Calculated properties

DFT (PBEsol) gives wurtzite-derived Zn2PN3 a static dielectric constant of 10.8. r2SCAN+rVV10 gives Sc4As3Se (Cmmm) a density of states within about 0.2 eV of the Fermi level of 0.237 states/eV per atom. HSE06 hybrid DFT predicts that ordered Ba0.5Sr0.5Ag2GeSi (Amm2) has a density of states within about 0.4 eV of the Fermi level of 0.291 states/eV per atom and an energy of mixing from SrAg2GeSi and BaAg2GeSi in the I4mm structure of 4.415 meV/atom. DFT (PBEsol) gives Li2InBiCl6 (R-3) (remark: without LO-TO splitting) a highest zone-center phonon of 277 cm⁻¹. r2SCAN meta-GGA predicts that LiNi2AsP (Cmcm) has a density of states within about 0.4 eV of the Fermi level of 0.520 states/eV per atom, a shear modulus (Hill average) of 31.41 GPa, a Young's modulus (Hill average) of 85.81 GPa, a highest zone-centre vibration of the computed cell of 387.1 cm⁻¹, an energy of mixing from LiNi2P2 and LiNi2As2 in the I4/mmm structure of 7.919 meV/atom and a Poisson's ratio (Hill average) of 0.366. PET-MAD-S 1.6 (machine-learned potential) gives MgAsPN4 (Cc) a formation energy of -0.36 eV per atom. DFT (PBEsol) predicts that V5Ni (P2/m) (under biaxial strain of +0.5% in the (001) plane) (remark: doubtful: it relaxed to a cell whose proportions differ from the given one's by over 8%) has a volume of 12.5 Å³ per atom. r2SCAN+SOC gives LiAgAl2Se3Te (P1) (remark: doubtful: it includes the strain energy of another functional's geometry) a formation energy of -0.90 eV per atom. DFT (PBEsol) gives RbRhS2 (P-3m1) (remark: doubtful) a static dielectric constant of 12.1. SevenNet-0 (machine-learned potential) predicts that CaY2SnO6 (R3) has a volume of 14.3 Å³ per atom. r2SCAN meta-GGA predicts that wurtz-stannite Ag2CdSiS4 has a longest distance from Si to its first shell of neighbours of 2.145 Å. r2SCAN+SOC gives BaLaN4 (C2) a volume of 16.3 Å³ per atom. AM05 gives SrMgAg2AlIn (C2/m) a calculated band gap of 0.00 eV. HSE06 hybrid DFT gives Ba2SrMn2O8 (R-3m) (+1.5% biaxial strain in (0001), no Poisson relaxation) (remark: without LO-TO splitting) a highest zone-center phonon of 888 cm⁻¹. DFT (PBEsol) predicts that SrPb2Bi (P4/mmm) (+1.6% biaxial strain in (110), no Poisson relaxation) (remark: without LO-TO splitting) has a highest zone-center phonon of 123 cm⁻¹. r2SCAN meta-GGA gives CsKLi4LaAcAs4 (Cm) a longitudinal speed of sound in a polycrystal of 3.732 km/s, a transverse speed of sound in a polycrystal of 2.277 km/s and an elastic Debye temperature of 249.4 K. HSE06 hybrid DFT predicts that CdMg3O4 (R3m) has a calculated band gap of 2.60 eV. r2SCAN+SOC gives WAu5 (Cmmm) a volume of 17.1 Å³ per atom. DFT-LDA gives KCaBN2 (I-4m2) a calculated band gap of 1.28 eV. DFT-LDA gives TlPS2TeSe (P1) a formation energy of -0.13 eV per atom. HSE06 hybrid DFT gives ordered MgYCuAs1.5P0.5 (Cm) a volume of 20.3 Å³ per atom. Measurements on BeS (F-43m) find a = 4.87 Å (zinc blende (B3), powder, 300 K, energy-dispersive x-ray diffraction) and a density of 2.36 g/cm³ (ZnS type). r2SCAN meta-GGA gives zinc-blende BeS (F-43m) a lattice constant a of 4.873 Å, a density of 2.358 g/cm³, a mean distance to the nearest neighbour of 2.110 Å and a mean distance from Be to its 4 nearest neighbours of 2.110 Å. WC predicts that ordered Cd0.75Hg0.25SnS (Cm) (remark: doubtful: the cells may differ in a second way, such as a distortion that only some of them made, so their differences needn't come from the stated change) has a volume of 24.2 Å³ per atom. Measurements on unstrained ZnSnP2 (chalcopyrite, I-42d) find a = 5.651, c = 11.302 Å (ordered, X-ray diffraction) and a density of 4.53 g/cm³ (from lattice constants). r2SCAN meta-GGA predicts that chalcopyrite zinc tin diphosphide (under biaxial strain of +1.6% in the (100) plane) has a lattice constant c of 11.51 Å, a density of 4.447 g/cm³, a mean distance to the nearest neighbour of 2.429 Å, a shortest distance from Sn to its first shell of neighbours of 2.533 Å, a longest distance from Sn to its first shell of neighbours of 2.534 Å and a strain normal to the (100) plane of -1.564 %. HSE06 hybrid DFT gives YInN2 (I41/amd) (in the unit cell of ScInN2) a calculated smallest direct gap of 3.172 eV. HSE06 hybrid DFT gives Li2GeSSe2 (Cmc21) (remark: without LO-TO splitting) a highest zone-center phonon of 361 cm⁻¹. HSE06+D3 predicts that alpha-O (C2/m) has a shortest distance from O to its first shell of neighbours of 1.209 Å and a longest distance from O to its first shell of neighbours of 1.209 Å. Experiment gives HfO2 (monoclinic, P21/c) a refractive index of 2.03 (film, at 550 nm, spectroscopic ellipsometry). HSE06+BSE predicts that monoclinic hafnium(IV) oxide (under biaxial strain of -1% in the (010) plane) has a refractive index at 589 nm with excitons of 2.229. HSE06 hybrid DFT gives PbCdSnS3 (P3m1) (under biaxial strain of +1.5% in the (0001) plane) a strain normal to the (0001) plane of -1.521 %. HSE06 hybrid DFT predicts that InAu2Sb (R-3m) (uniaxial strain ∥ [1-100]: +1.6%) (remark: without LO-TO splitting) has a highest zone-center phonon of 120 cm⁻¹. GW (G0W0@r2SCAN) predicts that manganese(II) niobate (MnNb2O6) (C2/m) has a calculated band gap of 3.33 eV. vdW-DF-cx predicts that Hf2CN4 (P-3m1) has a volume of 12.2 Å³ per atom.